With r2SCAN+rVV10, we obtain for PtInF₆ [C2/m, No. 12] a lattice constant a of 5.311 angstrom, a lattice parameter b of 8.138 angstrom, a lattice parameter c of 5.284 angstrom, a crystallographic density D_x of 6.370 g/cm^3, a mean NN distance of 1.997 angstrom and a lattice parameter β (conventional cell) of 104.6 deg.
With r²SCAN, we obtain for LiO [P42/mnm] (at 12 GPa) a lattice constant a of 4.185 angstrom, a lattice parameter c of 3.561 angstrom, a crystallographic density D_x of 2.443 g/cm^3, a mean NN distance of 1.677 angstrom, a minimum first-shell distance around O of 1.509 angstrom and a maximum distance from O to its first-shell neighbors of 1.509 angstrom. Experiment gives LiO (P63/mmc) at ambient pressure a density of 2.26 g/cm³.
Calculations on PtPd₂Al [I4/mcm, No. 140] with r²SCAN yield a lattice constant a of 5.390 angstrom, a lattice parameter c of 8.023 angstrom, a crystallographic density D_x of 12.39 g/cm^3 and a mean NN distance of 2.566 angstrom.
Calculations on Mg₂CdZn₃O₆ [P3m1, No. 156] with r²SCAN yield a lattice constant a of 3.050 angstrom, a lattice parameter c of 15.05 angstrom, a crystallographic density D_x of 6.205 g/cm^3, a mean NN distance of 2.140 angstrom, a minimum first-shell distance around Zn of 2.127 angstrom and a maximum distance from Zn to its first-shell neighbors of 2.154 angstrom.
Calculations on Ba2BiSbO6 [R-3] with r²SCAN yield a lattice constant a of 6.080 angstrom, a lattice parameter c of 14.73 angstrom, a crystallographic density D_x of 7.409 g/cm^3 and a mean NN distance of 2.186 angstrom. When it is measured, a = 6.059, c = 14.781 Å (diffraction).
Calculations on SrAg2S2 [I41/amd] (-2% uniaxial strain along [110]) with HSE yield a lattice constant a of 6.124 angstrom, a lattice parameter c of 12.85 angstrom, a crystallographic density D_x of 5.066 g/cm^3, a mean NN distance of 2.508 angstrom, a minimum first-shell distance around S of 2.389 angstrom and a maximum distance from S to its first-shell neighbors of 2.389 angstrom.
Calculations on HfSeS [P3m1, No. 156] with r2SCAN+D3(BJ) yield a lattice constant a of 3.690 angstrom, a lattice parameter c of 6.048 angstrom, a crystallographic density D_x of 6.742 g/cm^3, a mean NN distance of 2.583 angstrom and an average bond length from S to its 3 closest atoms of 2.541 angstrom.
Calculations on Ca₂IrAgN [P4/mmm, No. 123] with r²SCAN yield a lattice constant a of 5.054 angstrom, a lattice parameter c of 3.766 angstrom, a crystallographic density D_x of 6.806 g/cm^3, a mean NN distance of 2.394 angstrom and an average bond length from Ca to its 2 closest atoms of 2.527 angstrom.